{"formula": "W2Re3Co3B4", "sg": "Pm", "xc": "r2SCAN meta-GGA", "volumetric mass density [g/cm^3]": 15.16, "decomposition energy ΔEd (compound minus competing phases) [meV per atom]": 106, "crystal binding energy relative to isolated atoms [eV/atom]": 6.67, "total DOS at the Fermi energy [per eV per atom]": 0.50}
{"formula": "ScNiSi", "sg": "P-62m", "xc": "r2SCAN meta-GGA", "V/N [Å3/atom]": 14.6, "experiment": "ScNiSi (Pnma): volume = 14.81 Å³/atom (diffraction)"}
{"formula": "Tl₆SCl₄", "sg": "#128", "xc": "DD-r2SCANH with spin-orbit coupling", "calculated band gap [eV]": 2.33}
{"formula": "Li₃SbS₄", "sg": "#215", "xc": "HSE06 hybrid DFT", "calculated band gap [eV]": 3.92}
{"formula": "NaGa4", "sg": "I4/mmm", "xc": "r2SCAN meta-GGA", "modulus of elasticity in shear [GPa]": 26, "elastic modulus [GPa]": 66}
{"formula": "CsAlCl₄", "sg": "#62", "xc": "r2SCAN+rVV10", "E_f [eV/atom]": -2.15}
{"formula": "S₂O₃F₄", "sg": "#1", "xc": "r2SCAN+D3", "volumetric mass density [g/cm^3]": 2.54}
{"formula": "NaLiCrO₄", "sg": "#63", "xc": "r2SCAN meta-GGA", "V/N [Å3/atom]": 12.4}
{"formula": "Ba₂Pt₂In", "sg": "#15", "case": "element: H", "xc": "r2SCAN meta-GGA", "calculated Eg (H-filled) [eV]": 0.00}
{"formula": "Fe₄Br₂Cl₁₃", "sg": "#1", "xc": "r2SCAN+rVV10", "E_f [eV/atom]": -0.95}
{"formula": "Na₄SiO₄", "sg": "#63", "xc": "HSE06 hybrid DFT", "E_f [eV/atom]": -2.07, "experiment": "Na4SiO4 (P-1): formation enthalpy = -2083 kJ/mol (298 K)"}
{"formula": "NaCrTiO₄", "sg": "#51", "xc": "r2SCAN meta-GGA", "K0 [GPa]": 88}
{"formula": "Na₃Li₄Cu₂Cl₁₁", "sg": "#2", "case": "compare: mixture", "xc": "DFT-LDA", "calculated LDA band gap [eV]": 0.50}
{"formula": "HgGaBS₄", "sg": "#82", "xc": "HSE06 hybrid DFT", "calculated Eg^dir [eV]": 2.76}
{"formula": "fluorite-type HgF₂", "xc": "r2SCAN meta-GGA", "volumetric mass density [g/cm^3]": 9.28, "decomposition energy ΔEd (compound minus competing phases) [meV per atom]": -220, "crystal binding energy relative to isolated atoms [eV/atom]": 2.35, "experiment": "cohesive energy = 2.25 eV per atom (heats of formation)"}
{"formula": "YInO2", "sg": "P63/mmc", "xc": "DFT (PBE)", "calculated band gap [eV]": 1.12}
{"formula": "LuMo₂Al₄", "sg": "#139", "xc": "r2SCAN meta-GGA", "V/N [Å3/atom]": 16.9}
{"formula": "YbBeGe", "sg": "#129", "xc": "r2SCAN meta-GGA", "volumetric mass density [g/cm^3]": 7.96, "decomposition energy ΔEd (compound minus competing phases) [meV per atom]": 82, "crystal binding energy relative to isolated atoms [eV/atom]": 3.74, "total DOS at the Fermi energy [per eV per atom]": 0.40}
{"formula": "Na2IrF6", "sg": "P-31m", "xc": "r2SCAN meta-GGA", "E_f [eV/atom]": -2.33}
{"formula": "Mn₄F₁₅", "sg": "#5", "xc": "r2SCAN+rVV10", "E_f [eV/atom]": -2.62}
{"formula": "LiAlO₂", "sg": "#186", "xc": "r2SCAN meta-GGA", "volumetric mass density [g/cm^3]": 3.38, "decomposition energy ΔEd (compound minus competing phases) [meV per atom]": 40, "crystal binding energy relative to isolated atoms [eV/atom]": 5.64, "experiment": "LiAlO2 (phase not stated): density = 2.554 g/cm³"}
{"formula": "Li₁₁MoTc₉O₄₀", "sg": "#38", "xc": "r2SCAN meta-GGA", "E_f [eV/atom]": -1.83}
{"formula": "Cs₂(N₃)Br", "sg": "#139", "xc": "r2SCAN+rVV10", "V/N [Å3/atom]": 27.5}
{"formula": "RaBaTi2Se6", "sg": "P3m1", "xc": "HSEsol", "calculated band gap [eV]": 0.29}